Q: What does r2SCAN-L give for CoSi [Pnma]?
A: The calculated band gap Eg is 0.00 eV.

Q: What does HSE06 give for TaNbNi2Ga2 [P-4m2]?
A: The calculated band gap Eg is 0.23 eV.

Task: estimate the HSE12s result for LaZnSi [P63/mmc].
Answer: calculated band gap Eg 0.00 eV

Task: estimate the GW (G0W0 from r2SCAN) result for RbK2ReO4 [I-4].
Answer: calculated band gap Eg 4.83 eV

As measured, NiWO4 (P2/c) has an optical gap of 3.0 eV (from a Tauc plot that assumes an indirect gap, at room temperature, by optical absorption, on a platelet of compacted powder).
Q: What does r2SCAN+rVV10 give for wolframite NiWO4 (biaxial ε∥ = +1%, (001) plane) (remark: not the ground state)?
A: The calculated band gap Eg is 1.75 eV.

Q: What does MS0 give for Au7Zn [Fm-3m]?
A: The calculated band gap Eg is 0.00 eV.

Task: estimate the PBEsol result for Ba2HgO3 [R-3m].
Answer: calculated band gap Eg 2.20 eV

Task: estimate the LDA result for Ag3Al [Imm2].
Answer: calculated band gap Eg 0.00 eV

Experiment gives unstrained PtGe2 (Pnnm) a band gap of 0 eV (metallic, no gap).
Q: What does HSE06 give for PtGe2 [Pnnm] (on the lattice of PtSi2)?
A: The calculated band gap Eg is 0.00 eV.

Q: What does LC-ωPBE give for Pb3MgSnS5 [R3m]?
A: The calculated band gap Eg is 4.26 eV.

Q: What does HSE06 give for ZrGeO4 [I41/amd] (biaxial ε∥ = -0.5%, (001) plane)?
A: The calculated band gap Eg is 6.32 eV.

Task: estimate the r2SCAN+D3(BJ)-ATM result for BaTiP2S8 [P-3] (+3% biaxial strain in the (0001) plane).
Answer: calculated band gap Eg 0.96 eV

Q: What does HSE06 give for TaVIr6Al4 [I4/mmm]?
A: The calculated band gap Eg is 0.00 eV.

Q: What does RS-DDH give for CsSbCl6 [R-3] (biaxial ε∥ = +2.4%, (0001) plane)?
A: The calculated band gap Eg is 4.87 eV.

Q: What does PBEsol give for Ag3Mg2BiO6 [C2/m] (using the Na3Mg2BiO6 cell parameters)?
A: The calculated band gap Eg is 0.00 eV.

Task: estimate the optB88-vdW result for Au2ZnSnSeTe3 [Cm].
Answer: calculated band gap Eg 0.00 eV